Simulation summary

[r²SCAN] CeCo₉Si₄ (I4/mcm): V/N = 12.2 Å³/atom
[r2SCAN+rVV10] Eu2SiS4 (P21/m): V/N = 23.1 Å³/atom; vs observed: volume 23.93 Å³/atom (100 K, diffraction)
[r2SCAN+rVV10] KSiB₃ (Pnnm): V/N = 12.8 Å³/atom
[r2SCAN+D4] BiOF (bismuth oxyfluoride) (Pnma): V/N = 14.4 Å³/atom; vs observed: BiOF (P4/nmm): volume 14.66 Å³/atom (diffraction)
[r2SCAN+rVV10] Ra(PF6)2 (P-4m2): V/N = 15.4 Å³/atom
[r²SCAN] Cs2IO4(O2) (Cmmm): V/N = 18.5 Å³/atom
[r²SCAN] AgInTe₂ (silver indium telluride) (I-42d): V/N = 34.1 Å³/atom; vs observed: volume 33.02 Å³/atom (diffraction)
[r²SCAN] GdNiAl₄ (Cmcm): V/N = 17.2 Å³/atom